Simulation summary

* CsNi3CdS2 (space group No. 166): the learned potential PET-OMATPES, at its own relaxed structure and not DFT's volume V after geometry optimisation with a machine-learned force field 23.86 A^3/atom, MLIP formation energy (MLIP-relaxed structures) -0.549 eV/atom, ΔE_MLIP vs. competing phases (all phases MLIP-relaxed) 96 meV/atom
* Ca2PH2 (space group No. 164): the learned potential PET-MAD, at its own relaxed structure and not DFT's volume V after geometry optimisation with a machine-learned force field 17.64 A^3/atom, MLIP formation energy (MLIP-relaxed structures) -0.727 eV/atom, ΔE_MLIP vs. competing phases (all phases MLIP-relaxed) 186 meV/atom
* Be2AlP2 (space group No. 164): the learned potential PET-MAD, at its own relaxed structure and not DFT's volume V after geometry optimisation with a machine-learned force field 13.43 A^3/atom, MLIP formation energy (MLIP-relaxed structures) -0.281 eV/atom, ΔE_MLIP vs. competing phases (all phases MLIP-relaxed) 181 meV/atom
* Zr4PSBr4 (space group No. 164): the learned potential PET-MAD, at its own relaxed structure and not DFT's volume V after geometry optimisation with a machine-learned force field 23.99 A^3/atom, MLIP formation energy (MLIP-relaxed structures) -1.616 eV/atom, ΔE_MLIP vs. competing phases (all phases MLIP-relaxed) 26 meV/atom
* Li2CeNi2As2 (space group No. 166): the learned potential PET-OMATPES, at its own relaxed structure and not DFT's volume V after geometry optimisation with a machine-learned force field 16.24 A^3/atom, MLIP formation energy (MLIP-relaxed structures) -0.833 eV/atom, ΔE_MLIP vs. competing phases (all phases MLIP-relaxed) 45 meV/atom
* Sc2Ir3AuZn2 (space group No. 123): the learned potential PET-MAD, at its own relaxed structure and not DFT's volume V after geometry optimisation with a machine-learned force field 15.55 A^3/atom, MLIP formation energy (MLIP-relaxed structures) -0.722 eV/atom, ΔE_MLIP vs. competing phases (all phases MLIP-relaxed) 9 meV/atom
* Ba3SiN3 (space group P63/m): the learned potential PET-MAD, at its own relaxed structure and not DFT's volume V after geometry optimisation with a machine-learned force field 24.05 A^3/atom, MLIP formation energy (MLIP-relaxed structures) -0.988 eV/atom, ΔE_MLIP vs. competing phases (all phases MLIP-relaxed) 58 meV/atom
* PdThI (space group No. 129): the learned potential PET-MAD, at its own relaxed structure and not DFT's volume V after geometry optimisation with a machine-learned force field 30.02 A^3/atom, MLIP formation energy (MLIP-relaxed structures) -0.943 eV/atom, ΔE_MLIP vs. competing phases (all phases MLIP-relaxed) 225 meV/atom
* Sc4MgCo6Ge6 (space group No. 229): the learned potential PET-OMATPES, at its own relaxed structure and not DFT's volume V after geometry optimisation with a machine-learned force field 14.86 A^3/atom, MLIP formation energy (MLIP-relaxed structures) -0.507 eV/atom, ΔE_MLIP vs. competing phases (all phases MLIP-relaxed) 47 meV/atom
* Mg7Pd (space group No. 174): the learned potential PET-MAD, at its own relaxed structure and not DFT's volume V after geometry optimisation with a machine-learned force field 21.23 A^3/atom, MLIP formation energy (MLIP-relaxed structures) -0.150 eV/atom, ΔE_MLIP vs. competing phases (all phases MLIP-relaxed) 65 meV/atom
* Ni3Pd3Sn2P (space group No. 189): the learned potential PET-OMATPES, at its own relaxed structure and not DFT's volume V after geometry optimisation with a machine-learned force field 14.57 A^3/atom, MLIP formation energy (MLIP-relaxed structures) -0.400 eV/atom, ΔE_MLIP vs. competing phases (all phases MLIP-relaxed) 75 meV/atom
* CaGa2H (space group No. 156): the learned potential PET-MAD, at its own relaxed structure and not DFT's volume V after geometry optimisation with a machine-learned force field 17.18 A^3/atom, MLIP formation energy (MLIP-relaxed structures) -0.419 eV/atom, ΔE_MLIP vs. competing phases (all phases MLIP-relaxed) 100 meV/atom
* BaTc6As6 (space group P-6): the learned potential PET-MAD, at its own relaxed structure and not DFT's volume V after geometry optimisation with a machine-learned force field 22.90 A^3/atom, MLIP formation energy (MLIP-relaxed structures) -0.343 eV/atom, ΔE_MLIP vs. competing phases (all phases MLIP-relaxed) 138 meV/atom
* IrAl (space group No. 198): the learned potential PET-MAD, at its own relaxed structure and not DFT's volume V after geometry optimisation with a machine-learned force field 14.12 A^3/atom, MLIP formation energy (MLIP-relaxed structures) -0.822 eV/atom, ΔE_MLIP vs. competing phases (all phases MLIP-relaxed) 223 meV/atom [experiment: IrAl (Pm-3m): formation enthalpy = -185.5 kJ/mol (powder, direct synthesis calorimetry)]
* ZrTiSn (space group P63/mmc): the learned potential PET-MAD, at its own relaxed structure and not DFT's volume V after geometry optimisation with a machine-learned force field 20.17 A^3/atom, MLIP formation energy (MLIP-relaxed structures) -0.504 eV/atom, ΔE_MLIP vs. competing phases (all phases MLIP-relaxed) 20 meV/atom
* NaLaCdO3 (space group No. 44): the learned potential PET-MAD, at its own relaxed structure and not DFT's volume V after geometry optimisation with a machine-learned force field 14.55 A^3/atom, MLIP formation energy (MLIP-relaxed structures) -2.332 eV/atom, ΔE_MLIP vs. competing phases (all phases MLIP-relaxed) 37 meV/atom
* Li2Sb (space group No. 63): the learned potential PET-MAD, at its own relaxed structure and not DFT's volume V after geometry optimisation with a machine-learned force field 19.88 A^3/atom, MLIP formation energy (MLIP-relaxed structures) -0.626 eV/atom, ΔE_MLIP vs. competing phases (all phases MLIP-relaxed) 47 meV/atom [experiment: Li2Sb (P-62c): volume = 19.83 Å³/atom (diffraction)]
* Zr11Ga5 (space group P1): the learned potential PET-MAD, at its own relaxed structure and not DFT's volume V after geometry optimisation with a machine-learned force field 21.17 A^3/atom, MLIP formation energy (MLIP-relaxed structures) -0.380 eV/atom, ΔE_MLIP vs. competing phases (all phases MLIP-relaxed) 148 meV/atom
* Ra4AuHgSb2 (space group No. 123): the learned potential PET-MAD, at its own relaxed structure and not DFT's volume V after geometry optimisation with a machine-learned force field 40.63 A^3/atom, MLIP formation energy (MLIP-relaxed structures) -0.846 eV/atom
* Ca5Ga6As2 (space group No. 166): the learned potential PET-MAD, at its own relaxed structure and not DFT's volume V after geometry optimisation with a machine-learned force field 22.72 A^3/atom, MLIP formation energy (MLIP-relaxed structures) -0.844 eV/atom, ΔE_MLIP vs. competing phases (all phases MLIP-relaxed) -7 meV/atom
* YGeS (space group No. 129): the learned potential PET-MAD, at its own relaxed structure and not DFT's volume V after geometry optimisation with a machine-learned force field 20.93 A^3/atom, MLIP formation energy (MLIP-relaxed structures) -1.565 eV/atom, ΔE_MLIP vs. competing phases (all phases MLIP-relaxed) 19 meV/atom
* Ti2RuAu (space group No. 123): the learned potential PET-MAD, at its own relaxed structure and not DFT's volume V after geometry optimisation with a machine-learned force field 15.87 A^3/atom, MLIP formation energy (MLIP-relaxed structures) -0.566 eV/atom, ΔE_MLIP vs. competing phases (all phases MLIP-relaxed) 91 meV/atom
* YNi2In3Te2 (space group No. 164): the learned potential PET-OMATPES, at its own relaxed structure and not DFT's volume V after geometry optimisation with a machine-learned force field 26.42 A^3/atom, MLIP formation energy (MLIP-relaxed structures) -0.526 eV/atom, ΔE_MLIP vs. competing phases (all phases MLIP-relaxed) 187 meV/atom
* LaIrGa2 (space group No. 63): the learned potential PET-MAD, at its own relaxed structure and not DFT's volume V after geometry optimisation with a machine-learned force field 20.04 A^3/atom, MLIP formation energy (MLIP-relaxed structures) -0.835 eV/atom, ΔE_MLIP vs. competing phases (all phases MLIP-relaxed) -9 meV/atom